Simulation summary

| crystal | symmetry | system | functional | result | experimental value |
|---|---|---|---|---|---|
| tetragonal Ni3Cu3FeMn | P-4m2, tetragonal | - | PET-OMat-S (machine-learned potential) | G_H 62.91 GPa; polycrystalline Young's modulus (Hill) 165.9 GPa; c11 195.8 GPa; c12 130.6 GPa; c13 129.5 GPa; c33 198.7 GPa | - |
| monoclinic Nb2TaHfN4 | P2/m, monoclinic | - | PET-OMAD-S (machine-learned potential) | G_H 156.2 GPa; polycrystalline Young's modulus (Hill) 400.2 GPa; ν_H 0.281; polycrystalline P-wave velocity 6.627 km s⁻¹; transverse wave speed c_T in a polycrystalline solid 3.657 km s⁻¹; Debye temperature from elastic constants 550.9 K | - |
| orthorhombic GaIn3As3Sb | Amm2, orthorhombic | - | r2SCAN+D3(BJ)-ATM | G_H 28.33 GPa; polycrystalline Young's modulus (Hill) 72.76 GPa; ν_H 0.284; empirical Vickers hardness estimate 4.278 GPa; polycrystalline P-wave velocity 4.107 km s⁻¹; transverse wave speed c_T in a polycrystalline solid 2.256 km s⁻¹ | - |
| Zr3N4 | I-43d | - | GGA-PBEsol | G_H 16.30 GPa; polycrystalline Young's modulus (Hill) 46.66 GPa; c11 117.4 GPa; c12 110.7 GPa; c44 39.66 GPa | Zr3N4 (Pnma): Young's modulus = 171.5 GPa (film, mean of five paired hardness and modulus readings) |
| CSi3 | P-4m2 | - | GFN1-xTB (tight binding) | G_H 67.28 GPa; polycrystalline Young's modulus (Hill) 171.9 GPa; c11 221.2 GPa; c12 73.89 GPa; c13 94.65 GPa; c33 192.3 GPa | - |
| bcc iron | Im-3m, cubic | - | SevenNet-l3i5 (machine-learned potential) | G_H 56.67 GPa; polycrystalline Young's modulus (Hill) 143.7 GPa; c11 134.7 GPa; c12 87.28 GPa; c44 100.2 GPa | shear modulus = 81 GPa (bcc), Young's modulus = 210 GPa (99% Fe), C11 = 237 GPa (α, bcc, single crystal, 298 K), C12 = 146 GPa (α, 298 K), C44 = 117 GPa (bcc) |
| Ni4AgCuSn2 | Pm | - | PET-OMat-S (machine-learned potential) | G_H 41.61 GPa; polycrystalline Young's modulus (Hill) 113.5 GPa | - |
| trigonal Zn2SeTe | P3m1, trigonal | - | PET-OMat-S (machine-learned potential) | G_H 22.61 GPa; polycrystalline Young's modulus (Hill) 58.39 GPa; c11 79.10 GPa; c12 35.69 GPa; c13 23.75 GPa; c33 94.64 GPa | - |
| orthorhombic Ga3PAs2 | Imm2, orthorhombic | - | GFN1-xTB (tight binding) | G_H 30.81 GPa; polycrystalline Young's modulus (Hill) 79.02 GPa; ν_H 0.282; empirical Vickers hardness estimate 4.652 GPa; polycrystalline P-wave velocity 4.699 km s⁻¹; transverse wave speed c_T in a polycrystalline solid 2.587 km s⁻¹ | - |
| tetragonal titanium orthosilicate | P-42_1m, tetragonal | in the unit cell of GeSiO4 | rigid-ion Morse (force field) | G_H 168.5 GPa; polycrystalline Young's modulus (Hill) 432.6 GPa; c11 494.7 GPa; c12 229.2 GPa; c13 229.6 GPa; c33 659.4 GPa | - |
| monoclinic IrTiHf2Si4 | Pm, monoclinic | - | PET-OMAD-S (machine-learned potential) | G_H 59.27 GPa; polycrystalline Young's modulus (Hill) 157.4 GPa; ν_H 0.328; polycrystalline P-wave velocity 4.915 km s⁻¹; transverse wave speed c_T in a polycrystalline solid 2.486 km s⁻¹; Debye temperature from elastic constants 333.8 K | - |
| Fe5Ni | P-6m2 | - | PET-OMat-S (machine-learned potential) | G_H 116.4 GPa; polycrystalline Young's modulus (Hill) 269.6 GPa; c11 295.8 GPa; c12 53.16 GPa; c13 37.25 GPa; c33 337.2 GPa | - |